Calculated properties

Task: estimate the M11-L result for a neutral P-on-Al antisite (site 2 of 4) in Al4PAs3 in Pmn21 (32-atom cell).
Answer: computed largest gap near E_F 0.746 eV and computed energy gap between occupied and unoccupied states 0.612 eV

Q: What does OFR2 give for a Zr substitutional on Co (ZrCo) in inverse Heusler Fe2CoGe (1 in 8) (remark: doubtful: it includes the strain energy of another functional's geometry)?
A: The substitution energy E_sub is 1.08 eV.

Task: estimate the PBEsol result for B20 RuGe in P213.
Answer: computed energy gap between occupied and unoccupied states 0.135 eV

Q: What does RPA@r2SCAN give for SiGeC3 in Cm?
A: The ΔE_mix vs. Cm Si2C3 and Cm Ge2C3 is -0.696 meV per atom.

Task: estimate the r2SCAN result for a neutral Au-on-Ca antisite (AuCa) in CaAu2GaGe in P4/nmm (30-atom cell, from the pure elements).
Answer: ΔE_f 3.64 eV

Q: What does PBEsol give for a C substitutional on N (CN) in Np2NSb in R-3m (25% C)?
A: The a-axis length is 3.297 Å, the c-axis length is 24.29 Å, the average distance from the dopant site to its 6 nearest neighbors is 2.395 Å and the relative change in volume per atom is -0.422 %.

Task: estimate the MS-B86bl result for Au5Ag4Ge in P4/mmm.
Answer: D(E) averaged from about 0.2 eV below to about 0.2 eV above E_F 0.311 states/eV per atom

Task: estimate the PBEsol result for EuCuSb in P6_3/mmc.
Answer: largest on-site spin moment 6.840 Bohr magnetons

Q: What does r2SCAN give for Be substituting for Si in stishovite (SiO2) in P42/mnm (1 in 16)?
A: The a-axis length is 4.188 Å, the c-axis length is 2.666 Å, the average distance from the dopant site to its 6 nearest neighbors is 1.817 Å and the relative change in volume per atom is 0.009 %.

Q: What does HSEsol give for Cd2STe in Pmn2_1?
A: The computed band gap is 1.07 eV.

Q: What does PBEsol give for a neutral In-site vacancy (VIn) in InAlPSb in P3m1 (36-atom cell)?
A: The D(E) averaged from about 0.4 eV below to about 0.4 eV above E_F is 0.187 states/eV per atom.

Task: estimate the r2SCAN result for the (0001) surface plane of BaAu3Bi3 in P6_3/m (4.8 Å film).
Answer: work function 2.68 eV

Task: estimate the HSE06 result for La2PdZnO6 in R-3.
Answer: a-axis length 5.664 Å and c-axis length 13.29 Å

Q: What does r2SCAN+D3(BJ)-ATM give for Hf2TiN in Immm?
A: The D(E) averaged from about 0.2 eV below to about 0.2 eV above E_F is 0.494 states/eV per atom and the average Fermi velocity is 3.769 10⁵ m/s.

Task: estimate the PBEsol result for an Ag substitutional on Mg (AgMg) in BaMgGa in P4/nmm (1 in 8).
Answer: substitution energy E_sub 0.18 eV

Task: estimate the HSE06 result for Ir3Zn in P-6m2.
Answer: computed band gap 0.00 eV

Task: estimate the LDA result for the (110) surface plane of MoPt2 in Immm (13.5 Å film) (remark: doubtful: it includes the strain energy of another functional's geometry).
Answer: surface energy σ 2.45 J/m2

Task: estimate the HSE06 result for Cd substituting for Hg in Mg2HgS3 in Fdd2 (12.5% Cd).
Answer: computed largest gap near E_F 2.817 eV and computed energy gap between occupied and unoccupied states 2.817 eV

Q: What does vdW-DF-cx give for a neutral Zn-site vacancy (VZn) (site 1 of 2) in HfTiIr4Zn2 in P4/mmm (32-atom cell)?
A: The D(E) averaged from about 0.4 eV below to about 0.4 eV above E_F is 0.260 states/eV per atom.

Q: What does r2SCAN give for a neutral Ta-on-Hf antisite (TaHf) (site 3 of 3) in Hf3Zr2TaN6 in P3m1 (48-atom cell)?
A: The D(E) averaged from about 0.4 eV below to about 0.4 eV above E_F is 0.268 states/eV per atom.

Q: What does r2SCAN+SOC give for Nb6Mo5Ge in C2/m?
A: The D(E) averaged from about 0.4 eV below to about 0.4 eV above E_F is 0.589 states/eV per atom.

Task: estimate the HSE06 result for a Se substitutional on Cu (SeCu) in CuSiO3 in Pmma (1 in 8) (remark: not the ground state; doubtful).
Answer: computed largest gap near E_F 2.486 eV
As measured, undoped CuSiO3 (dehydrated dioptase, R-3) has a band gap of 3.52 eV (powder, 300 K, UV-VIS reflectance).

Task: estimate the optPBE-vdW result for a Ni substitutional on Co (NiCo) in NbIrCo2 in P4/mmm (1 in 16) (remark: doubtful: it includes the strain energy of another functional's geometry).
Answer: substitution energy E_sub -0.10 eV

Task: estimate the HSE06 result for PdCoO2 delafossite.
Answer: D(E) averaged from about 0.4 eV below to about 0.4 eV above E_F 0.088 states/eV per atom

Q: What does PBEsol give for the (001) surface plane of TaNb2Ge6 in C222 (6.7 Å film)?
A: The D(E) averaged from about 0.2 eV below to about 0.2 eV above E_F is 0.990 states/eV per atom.

Q: What does r2SCAN give for Y2Cu2Ga in C2/c?
A: The a-axis length is 9.427 Å, the lattice parameter b is 5.476 Å, the c-axis length is 7.783 Å, the mass density is 6.369 g cm⁻³, the average distance from each atom to its closest neighbor is 2.671 Å and the angle between the a and c axes of the conventional cell is 103.5 deg.

Task: estimate the PBEsol+D3 result for the (100) surface plane of Ca2Au2Zn in P4/mbm (11.0 Å film).
Answer: computed band gap 0.00 eV

Task: estimate the PBEsol result for an Au substitutional on Ni (AuNi) in HfCoNiSi3 in R3m (1 in 4).
Answer: substitution energy E_sub 0.87 eV

Task: estimate the PBEsol result for Ru2Ni2Cu in I4/mmm.
Answer: D(E) averaged from about 0.2 eV below to about 0.2 eV above E_F 0.885 states/eV per atom, VRH shear modulus G 132.8 GPa, aggregate Young's modulus Y (VRH) 338.4 GPa, elastic stiffness coefficient c11 473.1 GPa, elastic stiffness coefficient c12 114.2 GPa and elastic stiffness coefficient c13 193.9 GPa

Q: What does r2SCAN+SOC give for a Bi substitutional on Te (BiTe) (site 1 of 2) in ScInTe2 in R3m (1 in 14) (remark: doubtful: it includes the strain energy of another functional's geometry)?
A: The substitution energy E_sub is 1.54 eV.

Task: estimate the PBEsol+DMFT result for Hg substituting for Zn in FeZnO3 in R-3 (1 in 8).
Answer: largest screened d-shell local moment in the paramagnetic phase 4.616 Bohr magnetons and max. d-shell μ_inst 4.652 Bohr magnetons

Q: What does TM give for a neutral Mg-site vacancy (VMg) (20-fold site) in Mg3Ag2Al7 in R-3m (48-atom cell)?
A: The D(E) averaged from about 0.4 eV below to about 0.4 eV above E_F is 0.355 states/eV per atom.